Simulation summary

1. tetragonal La2RhAuC (P4/mmm, #123): vdW-DF2 mean atomic volume 24.1 Å^3/atom
2. trigonal LaCuS2 (P3m1, #156): HISS mean atomic volume 23.2 Å^3/atom; vs experimental value: LaCuS2 (P21/c): volume = 20.70 Å³/atom (diffraction)
3. IrAu3 (Pm-3m): r2SCAN mean atomic volume 16.6 Å^3/atom
4. Cu3Au-type Mn3Ge, ε_[001] = +2.4%, uniaxial: HSE06 (remark: doubtful) strain energy 2.492 meV atom⁻¹, uniaxial stress (tension positive) 1.886 GPa
5. tetragonal Lu3Ru2In (P4/mmm, #123): HISS DOS within ~0.4 eV of E_F 0.350 states/eV per atom
6. orthorhombic Ta3Al5 (Fmm2, #42): HSEsol DOS within ~0.2 eV of E_F 0.443 states/eV per atom
7. WAu6Sn (P4/mmm): PBEsol mean atomic volume 17.6 Å^3/atom
8. tetragonal Rb2GaF5 (P4/mmm, #123): HSE06 lowest optical-branch frequency at the BZ center (negative for an imaginary mode) 57.88 cm-1
9. BaMnSnSb (Cmcm): PBEsol DOS within ~0.4 eV of E_F 0.600 states/eV per atom, DOS spin polarization near E_F -16.02 %, max. atomic spin moment m_s 3.005 μB
10. orthorhombic Ta2ZrN3 (Ima2, #46): r2SCAN intrinsic resistivity at 300 K 37.5 μΩ cm
11. cubic aluminum vanadate (F-43m, #216): r²SCAN+D3(BJ)-ATM (remark: doubtful) hole eff. mass (directional harmonic avg.) 1.815 mₑ
12. orthorhombic W2Ru3Cu3 (Amm2, #38): PET-OMAD-S (machine-learned potential) lowest optical-branch frequency at the BZ center (negative for an imaginary mode) 108.0 cm-1
13. tetragonal Ti4VC4 (I4/m, #87), lattice fixed to that of Ti4HfC4: PBEsol lowest optical-branch frequency at the BZ center (negative for an imaginary mode) 215.3 cm-1
14. ZrPt2S6 (C2/m): r²SCAN+D3(BJ) E_form -0.92 eV per atom
15. hexagonal Mg6PtIn2 (P-62m, #189): PBEsol polycrystalline shear modulus in the Voigt-Reuss-Hill approximation 22.52 GPa, E_VRH 58.53 GPa, single-crystal elastic constant C11 96.75 GPa, single-crystal elastic constant C12 33.51 GPa, single-crystal elastic constant C13 36.18 GPa, single-crystal elastic constant C33 52.13 GPa
16. tetragonal Rb3KS2 (P-4m2, #115): SCAN+rVV10 hole eff. mass (directional harmonic avg.) 2.666 mₑ
17. orthorhombic KInH2 (Cmcm, #63): r2SCAN E_form -0.23 eV per atom
18. rhombohedral AuSn2 (R-3m, #166): RPA@r²SCAN E_form -0.03 eV per atom; vs experimental value: AuSn2 (ε, Pbca): formation enthalpy = -42.43 kJ/mol, or -0.1466 eV/atom (273 K)
19. monoclinic Sc4AsSb2Bi (P2/m, #10): r2SCAN mean atomic volume 24.6 Å^3/atom
20. HfSn2GeO8 (Immm): HSE06 calculated minimum vertical band gap 3.325 eV
21. alpha-titanium, under biaxial strain of +1% in the (10-10) plane: r2SCAN intrinsic resistivity at 300 K 47.7 μΩ cm; vs experimental value: unstrained Ti (P63/mmc): resistivity = 42 μΩ cm (293 K, handbook value)
22. orthorhombic Hf2ZrMoN4 (Pmmm, #47): PBEsol lowest optical-branch frequency at the BZ center (negative for an imaginary mode) -93.71 cm-1
23. triclinic SrCaI2Br2 (P-1, #2): PBEsol incompressibility 24 GPa
24. rhombohedral Pd3Se2 (R32, #155): MACE-MPA-0 (machine-learned potential) (remark: without LO-TO splitting) highest optical phonon frequency at Γ 141 cm-1
25. stannite-type silver zinc tin sulfide: PBEsol+D3(BJ) calculated E_g 0.19 eV
26. tetragonal Zr5Co (P4/mmm, #123): r2SCAN (remark: without LO-TO splitting) highest optical phonon frequency at Γ 206 cm-1
27. cubic Ba2HgGe (Fm-3m, #225): HSE06 (remark: doubtful: it includes the strain energy of another functional's geometry) E_form -0.58 eV per atom
28. orthorhombic TiGe (Cmcm, #63): r²SCAN+SOC (remark: doubtful: it includes the strain energy of another functional's geometry) E_form -0.62 eV per atom
29. monoclinic Na2AuCoO4 (Cm, #8): OFR2 magnetic moment 0.00 Bohr magnetons per atom
30. trigonal Zn6SSe5 (P3m1, #156): PBEsol total (electronic + ionic) dielectric constant 9.9
31. orthorhombic SrPb3Se4 (Cmmm, #65): r2SCAN calculated minimum vertical band gap 1.030 eV
32. trigonal Bi2STeCl2 (P3m1, #156): HSE06+D3 calculated minimum vertical band gap 1.704 eV